Simulation summary

rSCAN gives CH2N4 (space group P1) a calculated minimum vertical band gap of 5.649 eV. HSE06 predicts that Li2CdSiSe4 (space group Pmn21) has a calculated minimum vertical band gap of 3.030 eV and a median energy of optical excitations of 6.972 eV. HSE06 predicts that Zr2Sn2S7Se (space group Cm) has a calculated minimum vertical band gap of 1.070 eV. HSE06@PBE predicts that indium aluminum sulfide (InAlS3) (space group R3c) (biaxial ε∥ = +2%, (0001) plane) has a calculated minimum vertical band gap of 2.552 eV. SCAN0 gives CoI3 (space group C2/m) (+1.6% uniaxial strain along [010], other dimensions held) a calculated minimum vertical band gap of 2.677 eV. evGW0@r²SCAN gives alpha-SeO2 a calculated minimum vertical band gap of 5.946 eV and a median energy of optical excitations of 9.312 eV. TASK predicts that LuInSc2Tl4Se8 (space group C2/m) has a calculated minimum vertical band gap of 0.302 eV. DD-RSH-CAM gives BiSF (space group P63mc) a calculated minimum vertical band gap of 2.834 eV. HSE06 gives Rb2SiH6 (space group Fm-3m) (-3% biaxial strain in (111), no Poisson relaxation) a calculated minimum vertical band gap of 3.722 eV, a strain energy per atom of 4.295 meV per atom and an avg. in-plane stress (+ = tension) of -1.473 GPa. sX-LDA gives C2ZnN2 (space group I-42d) (at p = 12 GPa) a calculated minimum vertical band gap of 6.138 eV. WC predicts that NaTaF6 (space group P42/mcm) (+6.75% shear strain between [001] and [110]) has a calculated minimum vertical band gap of 6.082 eV. PBEsol gives SrCaPd2O6 (space group Amm2) (-0.8% uniaxial strain along [010]) a calculated minimum vertical band gap of 0.701 eV. HSE06 predicts that GeSiO4 (space group F-43m) has a calculated minimum vertical band gap of 6.315 eV. r²SCAN+D3(BJ) gives C7H7FN2S (space group P-1) (at p = 2 GPa) a calculated minimum vertical band gap of 3.468 eV. SOGGA predicts that cesium rubidium lanthanum fluoride (Cs2RbLaF6) (space group Fm-3m) has a calculated minimum vertical band gap of 5.700 eV. HSE06 predicts that strontium magnesium iron oxide (Sr3MgFe2O9) (space group P-3m1) (biaxial ε∥ = -1.5%, (0001) plane) has a calculated minimum vertical band gap of 1.726 eV and a maximum local spin moment of 2.741 μ_B. GW (G₀W₀@r²SCAN) predicts that lithium molybdenum telluride (Li2MoTe4) (space group I-42m) (at p = 1 GPa) has a calculated minimum vertical band gap of 1.422 eV. r²SCAN0 predicts that cadmium oxide (CdO) (space group P63mc) (at p = 4 GPa) has a calculated minimum vertical band gap of 1.881 eV. In the lab, CdO (Fm-3m) shows a smallest direct gap of 2.22 eV (polycrystal, optical, degenerate n-type, annealed at 800 C, Burstein-shifted, photocurrent spectroscopy). HISS predicts that C4H11NO2S (space group Pmn21) has a calculated minimum vertical band gap of 8.883 eV and a hole conductivity effective mass (directional harmonic mean) of 1.450 m_0. LDA gives C7H5Br2NO2 (space group P-1) a calculated minimum vertical band gap of 2.718 eV. HSEsol predicts that InBr (space group Cmcm) has a calculated minimum vertical band gap of 1.398 eV. Measurements on InBr (Cmcm) find a smallest direct gap of 2.33 eV (2 K, polarised reflection). HSE06 gives lead cadmium sulfide (PbCdS2) (space group I-42d) (at the lattice parameters of PbZnS2) a calculated minimum vertical band gap of 2.386 eV and a hole conductivity effective mass (directional harmonic mean) of 0.562 m_0. HSEsol predicts that silver sulfide (Ag2S3) (space group Fdd2) has a calculated minimum vertical band gap of 1.959 eV. LDA predicts that C6Al2Cl10N2S4 (space group P-1) (under uniaxial strain of +2% in the [001] direction) has a calculated minimum vertical band gap of 0.849 eV.